Calculated properties

| compound | symmetry | system | theory | remark | result | measured |
|---|---|---|---|---|---|---|
| ErPdAs | F4̄3m, cubic | - | GGA-PBEsol | - | cell volume per atom 20.7 A^3/atom | - |
| MgHg₃SeTe₃ | P3m1, trigonal | - | M06-SX | - | cell volume per atom 33.4 A^3/atom | - |
| Sc₂TiBiO₆ | R3, rhombohedral | - | GGA-PBEsol | - | net magnetization 0.09 Bohr magnetons per atom | - |
| C₈H₃₂B₆CrO₂ | P2₁/c, monoclinic | at 1.5 gigapascals | r2SCAN+rVV10 | not the ground state; doubtful: the cells may be in different spin or electronic states, so their differences needn't come from the stated change | lattice constant a 8.760 angstrom; unit cell dimension b 8.261 angstrom; length of lattice vector c 12.10 angstrom; density 1.260 g/cc; smallest first-neighbour distance of chromium 1.940 angstrom; dilatation ΔV/V -5.269 % | C8H32B6CrO2 (P21/c): a = 9.224, b = 8.725 Å (single crystal, 193 K, single-crystal X-ray diffraction, on the paper's own axes) |
| Mn₃GaVSe₈ | R3m, rhombohedral | +0.5% (0001) biaxial strain | GGA-PBEsol | doubtful | (0001) out-of-plane strain -0.073 % | - |
| Pb4SSeTe2 | Imma | +1.5% shear strain between [010] and [001] | GFN1-xTB (tight binding) | - | E_strain 0.320 meV per atom; shear stress component 0.252 GPa | - |
| Au6In5Bi | R32 | - | HSE | - | calculated bandgap energy 0.00 eV | - |
| MnAl6 | Cmcm | -1.5% uniaxial strain along [001] | r2SCAN+rVV10 | - | density of states N(E) averaged over approximately EF ± 0.4 eV 0.315 states/eV per atom; E_strain 1.509 meV per atom; axial stress under uniaxial loading (tensile positive) -2.330 GPa | - |
| Mg4Ta2O9 | P321 | - | DFT-LDA | doubtful | effective mass of electrons 1.78 m_0 | - |
| As₅P | - | sheet | DFT-LDA | doubtful | VBM depth below vacuum 4.25 eV | - |
| CsCl-type LaSb | - | - | vdW-DF | doubtful: it includes the strain energy of another functional's geometry | formation energy per atom -0.96 eV/atom | LaSb (Fm-3m): formation enthalpy = -261.1 kJ/mol (300 K, direct-reaction isoperibol calorimetry) |
| ordered Mg₀.₅Cd₀.₅Se | P4̄m2, tetragonal | - | GGA-PBEsol | - | cell volume per atom 27.0 A^3/atom | - |
| HgGeSe | Pmn2₁, orthorhombic | (001)-plane biaxial strain: +3.6%, cell clamped out of plane | DFT-LDA | - | direction-averaged in-plane stress σip (positive for tension) 2.410 GPa | - |
| TiRu₄Ge₃ | Pmmm, orthorhombic | - | PBEsol+SOC | - | density of states N(E) averaged over approximately EF ± 0.2 eV 0.207 states/eV per atom | - |
| HfSi₅N₈ | I4̄, tetragonal | +2% (001) biaxial strain | HSE | - | (001) out-of-plane strain -2.694 % | - |
| MgZnGe | P6₃/mmc, hexagonal | - | PET-OMAD-S (machine-learned potential) | - | elastic stiffness c44 23.09 GPa; Poisson's ratio (Voigt–Reuss–Hill average) 0.268; isotropic aggregate VP 4.495 km s⁻¹; vt (polycrystal) 2.531 km s⁻¹; Debye temperature ΘD from the average sound velocity 318.0 K | - |
| Na₂InAlSe₄ | I4̄, tetragonal | - | r²SCAN | - | cell volume per atom 28.2 A^3/atom | - |
| C₃H₆O | P2₁/c, monoclinic | at 6 gigapascals | r2SCAN+D3(BJ) | - | lattice constant a 8.661 angstrom; unit cell dimension b 3.604 angstrom; length of lattice vector c 8.229 angstrom; density 1.520 g/cc; average nearest-neighbor distance 1.101 angstrom; smallest first-neighbour distance of oxygen 1.218 angstrom | C3H6O (P21/c): a = 9.464, c = 8.939 Å (3 K, neutron powder diffraction, on the paper's own axes) |
| Mn₂CrSiS₆ | R3, rhombohedral | - | HISS | - | largest single-site spin moment (m_max) 4.410 μB | - |
| Mn | Fm-3m | at 10 GPa | DFT-LDA | - | density of states N(E) averaged over approximately EF ± 0.2 eV 1.343 states/eV per atom; average vF 4.409 10⁵ m/s; enthalpy with the P63/mmc phase taken as zero 23.12 meV per atom | - |
| SrSnP2O8 | C2/m | - | vdW-DF | doubtful: it includes the strain energy of another functional's geometry | formation energy per atom -2.26 eV/atom | - |
| ZnCoO2 | Pmmm | - | AM05 | - | net magnetization 0.00 Bohr magnetons per atom | - |
| IrSi | P2₁/c, monoclinic | +1.2% (001) biaxial strain | GGA-PBEsol | - | density of states N(E) averaged over approximately EF ± 0.2 eV 0.088 states/eV per atom; E_strain 4.722 meV per atom; direction-averaged in-plane stress σip (positive for tension) 4.599 GPa | - |
| Ca₄Rh₂Au₂CN | I4/mmm, tetragonal | constrained to the Sr₄Rh₂Au₂CN lattice | OFR2 | - | density of states N(E) averaged over approximately EF ± 0.2 eV 0.311 states/eV per atom | - |
| ScHf₄Fe₅ | P4/mmm, tetragonal | - | MACE-MPA-0 (machine-learned potential) | - | elastic stiffness c44 71.78 GPa; Poisson's ratio (Voigt–Reuss–Hill average) 0.261; isotropic aggregate VP 4.779 km s⁻¹; vt (polycrystal) 2.718 km s⁻¹; Debye temperature ΘD from the average sound velocity 361.4 K | - |
| BiGaO₂S | P4mm, tetragonal | - | MACE-MPA-0 (machine-learned potential) | - | Voigt–Reuss–Hill shear modulus 40.48 GPa; E_Hill 107.0 GPa; elastic stiffness c11 160.8 GPa; elastic stiffness c12 99.11 GPa; elastic stiffness c13 56.22 GPa; elastic stiffness c33 160.2 GPa | - |
| Ga₂SeTe₂ | Imm2, orthorhombic | uniaxial strain ∥ [100]: +1.5% | GLLB-SC | - | effective mass of electrons 0.16 m_0 | - |
| HfSi₂O₆ | C222, orthorhombic | at 5 gigapascals | r2SCAN0 | - | calculated minimum direct band gap 8.011 eV | - |
| W₂RuPt | Pmmm, orthorhombic | - | GGA-PBEsol | without LO-TO splitting | top zone-centre optical mode 225 cm⁻¹ | - |
| B₅P₂Bi₂Sb | R3m, rhombohedral | -2.4% (112̄0) biaxial strain | vdW-DF2 | doubtful: the gap is so narrow that the bands may be crossed or inverted | calculated minimum direct band gap 0.378 eV | - |
| RuZr₅N₅ | C2/m, monoclinic | - | LAK | - | density of states N(E) averaged over approximately EF ± 0.4 eV 0.510 states/eV per atom | - |
| ordered Hf₀.₂₅Zr₀.₇₅P | P3̄m1, trigonal | P3̄m1-ordered, unlike-pair fraction 20% | vdW-DF-C09 | doubtful: it includes the strain energy of another functional's geometry | formation energy per atom -1.47 eV/atom | - |